Simulation summary

In the lab, ZnTe (P63mc) shows a volume of 27.59 Å³/atom (diffraction). When hexagonal zinc telluride in P6_3mc, hexagonal is calculated with AM05, the volume is 28.2 Å³ per atom.

When Hg3Se2Te in P3m1 is calculated with PET-OMat-S (machine-learned potential) (remark: without LO-TO splitting), the top optical phonon is 158 cm⁻¹.

We ran r2SCAN+rVV10 on trigonal Al2Fe7 in P-3m1, trigonal ((0001) biaxial strain, ε = +2.4%) and found that its net moment is 1.96 μB per atom.

We ran PBEsol on Ca3Cu2 in P-3m1 and found that its energy of formation is 0.03 eV per atom.

When Mg5Zn2O7 in I4/mmm is calculated with HSE06+BSE, the binding energy of the lowest direct exciton is 0.522 eV, the energy of the lowest bright exciton is 4.912 eV and the refractive index at 589 nm with excitons is 1.856.

We ran PET-OMAD-S+D3(BJ) (machine-learned potential) on hexagonal aluminum monosulfide in P6_3/mmc, hexagonal (under 3 GPa) and found that its lowest optical phonon at the zone centre (negative if imaginary) is 57.27 cm⁻¹.

We ran LDA on monoclinic Ba2Nb2O7 in C2/m, monoclinic and found that its mean electron mass is 0.57 electron masses.

We ran HSE12s on tetragonal AgLa5 in P4/mmm, tetragonal ((110) biaxial strain, ε = +2%) and found that its computed band gap is 0.00 eV.